Formula, Symmetry, Case, Functional, Mean atomic volume [A^3/atom], measured
ordered In0.6Al0.4P0.6As0.4, No. 160, at 1 GPa, r²SCAN, 24.2, -
Cu2NiIr3, No. 99, -, PBEsol, 12.7, -
Be8HfTa3, Fmmm, -, PBEsol, 11.6, -
CdAu6Sb, No. 25, -, PET-OMat-S (machine-learned potential), 19.2, -
ordered LaPd2Ga0.5Al1.5, No. 115, -2.4% [001] uniaxial strain, LDA+SOC, 18.6, -
Al2CdZr, No. 123, -, r²SCAN, 18.3, -
CaSn2Cu3O6, P4mm, -, LDA, 14.2, -
Pt5PbGe, P4/mmm, -, HSEsol, 16.3, -
PbSnO3, R-3, at 6 GPa, PBEsol, 14.7, PbSnO3 (Fd-3m) at ambient pressure: volume 15.39 Å³/atom (diffraction)
Mn4ScLuC4, No. 22, biaxially strained by +2.4% in the (001) plane, PBEsol, 10.9, -
Bi2Au3KRb2, No. 166, -, PBEsol, 32.1, -
Pb7STe6, No. 12, -, SevenNet-0 (machine-learned potential), 34.1, -
Ag2HgSiOTe3, Cm, -, HSE06, 28.8, -
SnOsNbLi, No. 216, -, r²SCAN, 15.8, -
AuFeAs4, No. 10, -, PBEsol, 17.5, -
Sc2H2FBr3, No. 156, -, rev-vdW-DF2, 16.9, -
ordered Ga0.8Al0.2As0.2P0.8, No. 44, -, r²SCAN, 20.8, -
caustic potash, No. 160, -, r²SCAN, 14.7, KOH (P21/c): volume 14.04 Å³/atom (diffraction)
K2CdGeSe3S, Cmc21, -, PET-OMat-S (machine-learned potential), 28.3, -
ordered MgS0.5Se0.5, No. 122, -, PBEsol, 24.3, -
SnZrHf2S8, No. 2, atomic ordering with C2/m symmetry, SevenNet-l3i5+D3(BJ) (machine-learned potential), 21.9, -
CdPb4Se2Te3, No. 160, -, PET-OMat-S (machine-learned potential), 41.4, -
PtRu4, No. 71, -, PET-OMat-S (machine-learned potential), 14.2, -
ordered Mg0.4Hg0.6Te, No. 119, biaxially strained by +0.8% in the (001) plane, PBEsol, 34.3, -